First-principles data

Compound & Symmetry & Case & Theory & Remark & V/N [A^3/atom] & observed \\
\hline
BaIrSiO$_{6}$ & P312, #149 & uniaxially strained by -1% along [11$\bar{2}$0] & r2SCAN+rVV10 & - & 13.7 & - \\
alpha-TiPt & - & uniaxially strained by +1.5% along [001] & MEAM (force field) & - & 15.9 & unstrained TiPt (Pm-3m): volume = 16.26 Å³/atom (diffraction) \\
InAl$_{5}$P$_{3}$N$_{3}$ & P3m1, #156 & - & PBEsol & - & 15.9 & - \\
CsNa$_{2}$Sb & R3m, #160 & - & LDA & - & 38.9 & - \\
SnSi7 & Cm & - & PBEsol & - & 21.6 & - \\
Ni$_{10}$SnSb & C2/m, #12 & - & r2SCAN & - & 11.8 & - \\
Rh5Cd & P4/mmm & -1.2% uniaxial strain along [110] & r2SCAN+rVV10 & - & 14.3 & - \\
ZrTi2O & Imma & - & SevenNet-l3i5 (machine-learned potential) & doubtful: the cells may differ in a second way, such as a distortion that only some of them made, so their differences needn't come from the stated change & 15.5 & ZrTi2O (Cmmm): volume = 15.04 Å³/atom (diffraction) \\
InGaAsSb & P4mm, #99 & (001) biaxial strain, ε = +1.5% & SevenNet-0 (machine-learned potential) & - & 27.1 & - \\
MgCd$_{2}$SeTe$_{2}$ & Cm, #8 & 4 GPa & r2SCAN-L & - & 29.9 & - \\
MgZn$_{2}$SSe$_{2}$ & Imm2, #44 & - & r2SCAN & - & 22.7 & - \\
Pt$_{10}$InSn & C2/m, #12 & - & HSE06 & - & 15.8 & - \\
delafossite copper indium oxide & - & - & r2SCAN & - & 13.7 & volume = 13.60 Å³/atom (diffraction) \\
NbMoCr$_{2}$C$_{2}$ & P4mm, #99 & - & r2SCAN & - & 11.2 & - \\
dicopper oxide & Pn$\bar{3}$m, #224 & uniaxially strained by +0.75% along [111] & PBEsol & - & 12.6 & unstrained Cu2O (Pn-3m): volume = 12.97 Å³/atom (diffraction) \\
HfSeH$_{2}$ & Pmn2$_{1}$, #31 & uniaxially strained by +1% along [100] & PBEsol & - & 11.7 & - \\
Na$_{2}$YBiTe$_{4}$ & P2/m, #10 & (100) biaxial strain, ε = +1% & r2SCAN & - & 32.9 & - \\
Na3HgF6 & R3 & at 16 GPa & BLYP & - & 11.8 & - \\
Ta$_{2}$Cu$_{2}$In & I4/mmm, #139 & - & HSE06 & - & 16.9 & - \\
BeZn$_{3}$Te$_{4}$ & P$\bar{4}$3m, #215 & (111) biaxial strain, ε = -0.75% & r2SCAN & - & 26.7 & - \\
VInF$_{3}$ & Pm$\bar{3}$m, #221 & - & PBE0 & - & 14.9 & - \\
Ir$_{2}$ZnGe & P4/mmm, #123 & - & PBEsol & - & 13.7 & - \\
bismuth selenide chloride & Cmc2$_{1}$, #36 & - & PET-MAD-S 1.6+D3(BJ) (machine-learned potential) & - & 29.5 & - \\
Ca$_{2}$ScS$_{3}$ & P$\bar{3}$m1, #164 & - & HSE06 & - & 20.8 & - \\
TiPdAu & I4mm, #107 & (110) biaxial strain, ε = -1% & SCAN & - & 15.5 & - \\
ordered AlP$_{0.6}$As$_{0.4}$ & Imm2, #44 & - & GFN1-xTB (tight binding) & - & 21.5 & - \\
ordered Ge$_{0.75}$Si$_{0.25}$O$_{2}$ & P2/m, #10 & - & PBEsol & - & 9.0 & - \\
Mg$_{6}$Ga$_{2}$N & Fm$\bar{3}$m, #225 & - & LDA & - & 17.2 & - \\
Ag$_{2}$CdZrS$_{4}$ & I$\bar{4}$2m, #121 & - & PET-MAD-S 1.6+D3(BJ) (machine-learned potential) & - & 24.1 & - \\
defect chalcopyrite cadmium indium telluride & - & 3 GPa & PET-MAD-S 1.6 (machine-learned potential) & - & 32.9 & CdIn2Te4 (I-4) at ambient pressure: volume = 34.10 Å³/atom (diffraction) \\
CsCl-type rhodium aluminide & - & - & rev-vdW-DF2 & - & 13.5 & - \\
LaRuCoB$_{2}$ & I$\bar{4}$m2, #119 & - & r2SCAN+rVV10 & - & 14.5 & - \\